| crystal | symmetry | case | functional | remark | volume per atom [Å^3/atom] | expt. |
|---|---|---|---|---|---|---|
| HfSiC₂ | P4̄m2 | - | RPBE | - | 13.5 | - |
| B2 iron monosilicide | - | - | DFT (PBEsol) | - | 10.2 | - |
| Ga3InO6 | Cm | - | DFT (PBE) | - | 11.9 | - |
| cubic perovskite strontium zirconium oxide | - | at 3 GPa | DFT (PBE) | - | 14.3 | SrZrO3 (Pnma) at ambient pressure: volume 13.79 Å³/atom (diffraction) |
| Bi₃Te₂S | P3̄m1 | - | r2SCAN+D3(BJ) | - | 32.2 | - |
| Ge2TiSnO6 | R3m | - | MACE-MPA-0 (machine-learned potential) | - | 13.4 | - |
| ordered Mg₀.₅Zn₀.₅O | Cm | -1% biaxial strain in the (010) plane | DFT-LDA | - | 11.5 | - |
| TlTi₅Se₈ | C2/m | at 3 GPa | GFN1-xTB (tight binding) | doubtful: it relaxed to a cell whose proportions differ from the given one's by over 8% | 19.0 | TlTi5Se8 (C2/m) at ambient pressure: volume 21.22 Å³/atom (diffraction) |
| Cs₂PNO₆ | Pm | -2% biaxial strain in the (100) plane | PET-MAD-S 1.6 (machine-learned potential) | doubtful: it relaxed to a cell whose proportions differ from the given one's by over 8% | 21.2 | - |
| ordered Si₀.₅Ge₀.₃₇₅Sn₀.₁₂₅ | Pm | -1.5% biaxial strain in the (100) plane | GFN1-xTB (tight binding) | - | 23.2 | - |
| TaW | P4/mmm | - | PET-OMat-S (machine-learned potential) | - | 17.5 | - |
| RbNaTiF6 | F-43m | - | DFT (PBE) | - | 17.1 | - |